Calculated properties

HLE17 predicts that cubic Ba2TiPdO6 (space group Fm-3m) (remark: doubtful) has a conduction-band effective mass of 0.32 m0.
mBEEF gives Zr3MoAu2 (space group P4/mmm) (on the lattice of Zr3MoRh2) a density of electronic states g(E) within roughly 0.2 eV on either side of the Fermi level of 0.823 states/eV per atom.
HISS predicts that Cu2ZnGeTe4 (space group I-4) has a mean atomic volume of 27 A^3/atom.
MACE-MPA-0+D3(BJ) (machine-learned potential) predicts that monoclinic SiBr2Cl (space group C2/m) has a softest optical mode frequency at q = 0 (negative if unstable) of 27.99 1/cm.
SevenNet-l3i5 (machine-learned potential) gives tetragonal YCuTl5 (space group P4/mmm) (cell parameters taken from YCuIn5) a softest optical mode frequency at q = 0 (negative if unstable) of 39.85 1/cm.
hybrid DFT (HSE06) gives orthorhombic Zr2TiN3 (space group Immm) a computed bandgap of 0.0 eV.
DFT-PBEsol predicts that monoclinic Al4SiGe3P4 (space group Cm) (under biaxial strain of +2% in the (001) plane) has a computed direct band gap of 0.393 eV.
DFT-PBEsol predicts that cubic TiNiSi (space group F-43m) has a mean atomic volume of 14 A^3/atom. Measurements on TiNiSi (Pnma) find a volume of 13.19 Å³/atom (diffraction).
hybrid DFT (HSE06) predicts that orthorhombic Mg2Zn2S3Te (space group Amm2) (at 1 gigapascals) has a first-shell S bond distance (max.) of 2.505 Å and a ΔV/V of -1.674 %.
DFT (r2SCAN) gives tetragonal W2IrCo (space group I4/mmm) (cell parameters taken from W2IrRh) an unscreened plasma frequency along c of 5.053 eV, a mean ρ0 × λ over crystal directions of 9.379 10⁻¹⁶ Ω m², an in-plane ρλ product of 8.306 10⁻¹⁶ Ω m² and a c-axis resistivity–mean free path product of 12.65 10⁻¹⁶ Ω m².
DFT (r2SCAN) gives trigonal Al3AsSb2 (space group P3m1) (at 1 gigapascals) a softest optical mode frequency at q = 0 (negative if unstable) of 49.39 1/cm, an average lattice thermal conductivity at 300 K of 39.20 W/(m K), a κL (⊥ c, 300 K) of 41.45 W/(m K), a phonon thermal conductivity along the c-axis at 300 K of 34.71 W/(m K) and a direction-averaged lattice contribution to the thermal conductivity at 300 K with every element isotopically pure of 40.11 W/(m K).
PET-MAD-S 1.6+D3(BJ) (machine-learned potential) predicts that rhombohedral Ir4Se3SF4 (space group R3m) has a formation energy per atom of -0.8 eV/atom.
DFT-PBEsol gives tetragonal TiRh4Zn2Ge (space group P4/mmm) a formation energy per atom of -0.7 eV/atom.
DFT-PBEsol predicts that orthorhombic TaNbTiN3 (space group Amm2) has a softest optical mode frequency at q = 0 (negative if unstable) of 148.9 1/cm, a λep of 0.280 and an electron mean free path λ (300 K) of 5.825 nm. Experiment gives TaNbTiN3 (alloy, Fm-3m) an electron–phonon coupling constant of 0.61 (by McMillan's formula, McMillan formula from Tc and calorimetric Debye temperature).
MACE-MPA-0+D3(BJ) (machine-learned potential) predicts that orthorhombic Ge2N2O (space group Imm2) (under biaxial strain of +0.8% in the (001) plane) has a mean atomic volume of 14 A^3/atom. Experimentally, unstrained Ge2N2O (Cmc21) has a volume of 13.68 Å³/atom (diffraction).
hybrid DFT (HSE06) gives orthorhombic SrMg2Ti2O7 (space group Imm2) (at 12 gigapascals) a computed direct band gap of 4.281 eV.